{"compound": "YCl", "system": "sheet", "method": "DFT-PBEsol", "WF [eV]": 4.74}
{"compound": "Ge3 Si2 Sn1", "space_group": "Imm2", "method": "PET-OMat-S+D3(BJ) (machine-learned potential)", "compression modulus [GPa]": 65}
{"compound": "ordered AlP₀.₅As₀.₅ (112̄0)", "space_group": "R3m", "system": "7.9 Å slab", "method": "DFT-r2SCAN", "EA [eV]": 4.29}
{"compound": "molybdenum monocarbide", "space_group": "P6₃/mmc", "method": "SevenNet-0 (machine-learned potential)", "volume per atom [Å³ per atom]": 10.5}
{"compound": "CuSe2", "space_group": "Pnnm", "system": "In substituting for Cu, 1 in 8", "method": "PET-MAD-S 1.6 (machine-learned potential)", "substitution energy [eV]": -0.74}
{"compound": "Al2 As4 In3 Sb1", "space_group": "Cm", "method": "PET-OMat-S (machine-learned potential)", "compression modulus [GPa]": 52}
{"compound": "ordered Rb₀.₅Li₀.₅F (001)", "space_group": "C2/c", "system": "7.7 Å slab", "method": "HSE06@PBE", "EA [eV]": 0.76}
{"compound": "ordered Hf₀.₅Ti₀.₅S₂", "space_group": "Pc", "method": "DFT-PBE", "volume per atom [Å³ per atom]": 18.7}
{"compound": "B2 Ru2 Th1", "space_group": "Fddd", "method": "DFT-r2SCAN", "lattice constant a [Å]": 6.524, "lattice parameter b [Å]": 9.022, "unit cell dimension c [Å]": 10.10}
{"compound": "VIr3", "space_group": "Pm-3m", "system": "(111) surface, 11.0 Å film", "method": "DFT-r2SCAN", "electronic DOS in a window of about ±0.2 eV centered on the Fermi energy [states/eV per atom]": 0.759}
{"compound": "Ge1 N4 Si2", "space_group": "P2₁/m", "method": "DFT-HSE06", "calculated smallest direct gap [eV]": 5.067}
{"compound": "GeSiC2", "space_group": "P-4m2", "system": "Ga substituting for Ge, 1 in 8", "method": "DFT (LDA)", "remark": "doubtful: it includes the strain energy of another functional's geometry", "substitution energy [eV]": 1.08}
{"compound": "In1 Ni2 Sc2", "space_group": "P4/mbm", "system": "neutral Sc_In defect, 30-atom supercell, elemental reference states", "method": "DFT-PBE", "remark": "doubtful: it includes the strain energy of another functional's geometry", "formation energy [eV]": 0.46}
{"compound": "Bi2 Pb3 Sb4 Te12", "system": "freestanding sheet", "method": "DFT-HSE06", "calculated band gap Eg [eV]": 1.23}
{"compound": "Al2 As1 Ga3 Sb4 (100)", "space_group": "Imm2", "system": "4.3 Å slab", "method": "DFT (LDA)", "EA [eV]": 4.17}
{"compound": "B19 TiPt", "space_group": "Pmma", "system": "Ag substituting for Pt, 1 in 16", "method": "DFT-r2SCAN", "remark": "doubtful: it includes the strain energy of another functional's geometry", "substitution energy [eV]": 2.15}
{"compound": "La2ScAlO6", "space_group": "R-3", "method": "DFT-HSE06", "remark": "doubtful: it includes the strain energy of another functional's geometry", "ΔE_mix vs. R3̄c LaAlO₃ and R3̄c LaScO₃ [meV per atom]": 11.05}
{"compound": "B2 Ta3 (100)", "space_group": "P4/mbm", "system": "9.3 Å slab", "method": "DFT-PBE", "nearest-neighbor distance averaged over all atoms [Å]": 2.172, "vertical distance between the film's topmost and bottommost nuclei [Å]": 8.071, "minimum atomic pair distance r_min [Å]": 1.789}
{"compound": "Hf6 S1 Se10 Te1", "system": "freestanding sheet", "method": "DFT-PBEsol", "ionization energy [eV]": 5.51}
{"compound": "Pt3 Sc2 Si2", "space_group": "Pbam", "method": "DFT-PBEsol", "volume per atom [Å³ per atom]": 15.8, "expt.": "volume = 15.87 Å³/atom (298 K, diffraction)"}
{"compound": "cuprite (dicopper oxide)", "system": "(111) surface plane, 4.9 Å slab", "method": "PBE+U+D3(BJ)", "EA [eV]": 3.91, "expt.": "Cu2O (Pn-3m): electron affinity = 3.1 eV (approximate value)"}
{"compound": "C5 Ta4 V1 (010)", "space_group": "Immm", "system": "4.4 Å slab", "method": "DFT-PBEsol", "surface energy γ [J m⁻²]": 1.90}
{"compound": "ordered Ge₁.₅Si₁.₅N₄", "space_group": "C2", "system": "In_Si defect (site 1 of 2), site fraction 1/6", "method": "mBJ", "total magnetic moment per cell [Bohr magnetons]": 1, "max. atomic spin moment ms [Bohr magnetons]": 0.216}
{"compound": "Ce1 O8 Zr3", "space_group": "Pm3̄m", "method": "DFT-r2SCAN", "calculated band gap Eg [eV]": 2.42}